Crystal, Symmetry, System, experiment, Functional, Remark, Result
Mg2Cd3Se5, No. 119, -, -, r2SCAN+rVV10, -, density ρ 4.73 g/cm³; energy relative to competing phases 12 meV/atom; energy of cohesion 3.13 eV atom⁻¹
Rb2CuTaTe4, No. 70, -, -, r2SCAN+rVV10, -, cell volume per atom 36.1 Å^3/atom
Co13Ni16, No. 217, -, -, DFT-r2SCAN, -, bulk modulus K 215 GPa
Fe2AlB2, Cmmm, -, volume = 9.28 Å³/atom (diffraction), DFT-r2SCAN, -, cell volume per atom 9.1 Å^3/atom
TiTaOs2, No. 225, -, -, "r2SCAN, from the Fermi surface", -, mean plasma energy ħω_p 4.59 eV
HgBeSe2, No. 122, -, -, DFT-r2SCAN, -, enthalpy of formation -0.57 eV atom⁻¹
orthorhombic DyInO3, -, -, -, "r2SCAN, of the electrons alone, at long wavelengths", -, optical anisotropy Δn 0.048; real part of the refractive index 2.058
Co13Ir2, No. 2, -, -, DFT-r2SCAN, -, enthalpy of formation 0.02 eV atom⁻¹
Sr2GeO4, No. 14, -, -, G₀W₀@r2SCAN, -, minimum vertical gap from one-shot GW before the excitonic correction 6.59 eV
CrB-type MnB, -, -, "saturation moment per atom = 0.77 μB (10 K, vibrating-sample magnetometry)", DFT-r2SCAN, -, site magnetic moment (max.) 2.16 Bohr magnetons; saturation magnetisation μ_0M_s 1.46 T; absolute spin polarisation at the Fermi level 8 %; energy change from FM to the most stable non-FM ordering 5 meV per magnetic atom
pseudobrookite Sc2TiO5, -, -, -, r2SCAN+U+rVV10, -, enthalpy of formation -3.69 eV atom⁻¹
Cu2NiSiO5, No. 12, -, -, "HSE06, on the structure from r2SCAN+U, of the electrons alone, at long wavelengths", -, optical anisotropy Δn 0.087; real part of the refractive index 1.904
CaVF5, No. 15, -, -, DFT-r2SCAN, -, cell volume per atom 14.4 Å^3/atom
BaGe4O9, P-6c2, -, -, "MPB, on r2SCAN with the gap of HSE06", -, short-wavelength limit of anomalous group-velocity dispersion in a waveguide 646 nm
PrMn2Si2, No. 139, -, volume = 17.04 Å³/atom (diffraction), DFT-r2SCAN, -, cell volume per atom 18.1 Å^3/atom
Ca6ZrO8, No. 225, -, -, DFT-HSE06, -, highest principal lattice thermal conductivity at 600 K from the Peierls–Boltzmann equation with the HSE06 hybrid functional 3.52 W/(m K)
MoO(PO4), No. 85, -, -, r2SCAN+U+rVV10, -, lowest Γ-point optical vibrational wavenumber 133 cm-1
Cu2ScO4, No. 15, -, -, r2SCAN+U, without scattering by spins, "r2SCAN+U phonon thermal conductivity in the a direction at room temperature from Boltzmann transport theory 15.08 W/(m K); lattice contribution to the thermal conductivity along b at room temperature (Peierls–Boltzmann equation, r2SCAN with a Hubbard U correction) 11.42 W/(m K); r²SCAN+U Boltzmann transport lattice thermal conductivity κ_lat along [001] at room temperature 15.48 W/(m K); lattice thermal conductivity along the most conductive direction at room temperature (BTE, r2SCAN+U) 15.82 W/(m K); average κL at room temperature without isotope scattering (r2SCAN+U, phonon BTE) 13.42 W/(m K)"
GeV2O6, No. 2, -, -, r2SCAN+U, the magnetic order is undecided, net spin moment 0.22 μB per atom
Th5Rh2, No. 15, -, -, DFT-r2SCAN, -, ρ(300 K) 133.3 μΩ cm
MgV3O8, No. 14, -, -, r2SCAN+U, -, enthalpy of formation -2.52 eV atom⁻¹
GeO2, P-31m, -, "GeO2 (P42/mnm): thermal conductivity = 52.9 W/(m K) (film, 1100 nm, along c, 300 K, time-domain thermoreflectance)", Boltzmann equation in r2SCAN+U, -, "proportion of κ_lat due to intermode phonon tunnelling at room temperature (Boltzmann transport, r²SCAN+U) 1.93 %; lattice thermal conductivity anisotropy κ_max/κ_min at room temperature (r2SCAN+U, BTE) 1.17; lowest directional κL at room temperature (r2SCAN+U, phonon BTE) 20.79 W/(m K); average frequency-normalised phonon broadening at room temperature from r2SCAN+U Boltzmann transport calculations 1.16 %; κl,avg (300 K, phonon BTE, r2SCAN+U) 21.99 W/(m K); average lattice thermal conductivity at room temperature for a grain size of 20 nm (r2SCAN+U) 7.72 W/(m K)"
Ho2RuZn3 (10-11) surface, No. 166, -, -, DFT-r2SCAN, -, work function 3.00 eV
zircon ScVO4, -, temperature: 300, -, DFT-HSE06, -, "highest principal lattice thermal conductivity at room temperature from the Peierls–Boltzmann equation with the HSE06 hybrid functional 3.54 W/(m K); orientation-averaged phonon thermal conductivity at room temperature excluding phonon-isotope scattering (BTE with the HSE06 hybrid functional) 3.52 W/(m K); four-phonon scattering fraction for heat-carrying phonons at room temperature (BTE, HSE06) 16.1 %; κ-weighted median phonon MFP (HSE06, BTE, 300 K) 2.6 nm; BTE-calculated a-axis lattice thermal conductivity κL at room temperature at the HSE06 level 3.54 W/(m K); phononic thermal conductivity κph parallel to the crystallographic b axis at room temperature from the BTE at the HSE06 level 3.54 W/(m K)"
ZrRhCu (112) surface, No. 129, -, -, DFT-r2SCAN, -, E_surf 1.84 J/m²
BaPd4Bi2, No. 140, -, -, DFT-r2SCAN, -, enthalpy of formation -0.51 eV atom⁻¹
TaON, No. 12, -, -, DFT-r2SCAN, -, "r2SCAN-BTE phonon thermal conductivity at room temperature, maximised over all directions 12.30 W/(m K)"
Ba3Ga3TaSi2O14, P321, -, -, DFT-HSE06, -, calculated band gap 5.63 eV
monoclinic GeP, -, -, -, r2SCAN+D4, -, net spin moment 0.00 μB per atom
CsFeF3, No. 15, -, -, r2SCAN+U, -, modulus of rigidity (G) 22 GPa; E-modulus 59 GPa
cation-ordered wurtzite Zn3WN4, -, -, -, DFT-HSE06, -, calculated minimum direct band gap 4.04 eV; density ρ 7.36 g/cm³; energy relative to competing phases -126 meV/atom
PaC, No. 225, -, -, r2SCAN+rVV10, -, modulus of rigidity (G) 86 GPa; E-modulus 223 GPa